Calculated properties

* MnFe₂Si [Fm3̄m, No. 225], -2% biaxial strain in the (001) plane: CHGNet 0.3.0 (machine-learned potential) E(ε) − E(0) 1.606 meV/atom, half-trace of the in-plane stress tensor (compression negative) -1.239 GPa
* CaHF [P4₂22, No. 93]: PET-OMat-S (machine-learned potential) cell volume per atom 13.8 Å3/atom
* Ti7Ni [I4/mmm]: MACE-MPA-0 (machine-learned potential) stiffness matrix element C44 35.19 GPa, Poisson's ratio from the Hill-averaged bulk and shear moduli 0.389, polycrystalline longitudinal elastic wave velocity vl 5.417 km/s, shear sound speed (polycrystalline) 2.313 km/s, Debye temperature ΘD from the average sound velocity 309.0 K
* NbF₄ [I4/mmm, No. 139], +1% biaxial strain in the (001) plane: rVV10 cell volume per atom 13.7 Å3/atom
* HgCd3Zn4Te8 [R3m]: DFT-HSE06 computed Eg (direct) 1.369 eV
* Mg₄ZrNbFe₂Rh₈ [I4/mmm, No. 139]: DFT-PBEsol computed band gap 0.00 eV
* ordered Zr₀.₂₅Hf₀.₇₅N [Cmmm, No. 65]: DFT (LDA) DOS near EF (about ±0.2 eV) 0.297 states/eV per atom
* ordered Hf₀.₅Zr₀.₅ [P6̄m2, No. 187], +3% biaxial strain in the (0001) plane: DFT-r2SCAN DOS near EF (about ±0.2 eV) 0.756 states/eV per atom, mean carrier speed at the Fermi energy 3.965 10⁵ m/s, E(ε) − E(0) 24.44 meV/atom, half-trace of the in-plane stress tensor (compression negative) 5.554 GPa
* Ga₆O [R3̄m, No. 166]: DFT-r2SCAN (remark: without LO-TO splitting) highest Γ-point phonon frequency 589 1/cm
* Ni₃Au [P6₃/mmc, No. 194], on the lattice of Ni3In: DFT-r2SCAN DOS near EF (about ±0.2 eV) 1.164 states/eV per atom, spin polarization around the Fermi energy -73.02 %, Hill-averaged shear modulus GH 45.40 GPa, Hill-averaged Young's modulus 124.5 GPa, stiffness matrix element C11 202.0 GPa, stiffness matrix element C12 142.8 GPa
* H3GaNF3 [Aem2], +0.75% biaxial strain in the (010) plane: GLLB-SC computed band gap 8.97 eV
* Ta₄Ni₃ [P6/mmm, No. 191]: EAM (force field) cell volume per atom 14.7 Å3/atom
* In7P2As3Sb2 [R3m]: TM (remark: doubtful: it includes the strain energy of another functional's geometry) formation enthalpy -0.09 eV/atom
* wurtzite GaAs, -1.5% biaxial strain in the (11-20) plane: DFT-HSE06 computed band gap 1.30 eV [observed: GaAs (phase not stated): band gap = 1.42 eV (approximate, undoped)]
* tetragonal Mo₅Si₃, +1.5% uniaxial strain along [110]: DFT-PBEsol cell volume per atom 14.2 Å3/atom [observed: unstrained Mo5Si3 (I4/mcm): volume = 14.17 Å³/atom (diffraction)]
* TaMoS2Se2 [R3m]: r²SCAN+D3(BJ) formation enthalpy -0.98 eV/atom
* C₈H₇Cl₄N₂O₂ [P2₁/m, No. 11], at 4.5 GPa: SCAN+rVV10 DOS near EF (about ±0.4 eV) 0.034 states/eV per atom
* TaRu₅CoAl₅ [I4̄m2, No. 119]: DFT-r2SCAN cell volume per atom 13.4 Å3/atom
* infinite-layer LaNiO₂, at 15 GPa: DFT-HSE06 cell volume per atom 12.1 Å3/atom
* C₂H₁₂Ga₂N₂ [P2₁/c, No. 14], at 1.5 GPa: r²SCAN+D4 cell volume per atom 8.5 Å3/atom
* Ti₃Pd₂PtGe₂Si [Amm2, No. 38], +3% uniaxial strain along [001], other dimensions held: DFT (LDA) DOS near EF (about ±0.2 eV) 0.560 states/eV per atom
* Al7PAs6 [R3m], +2% biaxial strain in the (0001) plane: DFT-r2SCAN average electron effective mass 0.33 m0
* AuAgC₄P₄ [P2/c, No. 13]: DFT-PBEsol formation enthalpy 1.29 eV/atom
* MoAu5 [P-62m]: DFT-HSE06 (remark: doubtful: the run may have ended in a false, metastable or unconverged electronic or spin state) total magnetic moment per atom 0.19 μB per atom
* MgC₂ [I4/mmm, No. 139]: WC cell volume per atom 12.0 Å3/atom
* 1T-VS₂: r²SCAN+D3(BJ) lattice parameter a 3.176 angstrom, c-axis lattice parameter 5.787 angstrom, calculated density 3.780 g/cm³, average distance from each atom to its closest neighbor 2.335 angstrom, shortest interatomic distance involving V 2.335 angstrom [observed: a = 3.23 Å]
* ZrW2 [Fd-3m]: SCAN DOS near EF (about ±0.2 eV) 0.433 states/eV per atom
* Tl₂TaSCl₅ [I4mm, No. 107]: rMS-RPBEl cell volume per atom 33.6 Å3/atom
* BaYLiTe₃ [P2₁/m, No. 11]: LAK (remark: doubtful: it includes the strain energy of another functional's geometry) formation enthalpy -1.59 eV/atom
* NbRu₂Al [Pm3̄m, No. 221]: DFT-PBEsol formation enthalpy -0.57 eV/atom
* ZrCrCu [P4/nmm]: MS-PBEl (remark: not the ground state; doubtful: it includes the strain energy of another functional's geometry) formation enthalpy 0.21 eV/atom
* SrBaO4 [C2/m]: DFT-PBEsol shear sound speed (polycrystalline) 2.770 km/s, Debye temperature ΘD from the average sound velocity 373.9 K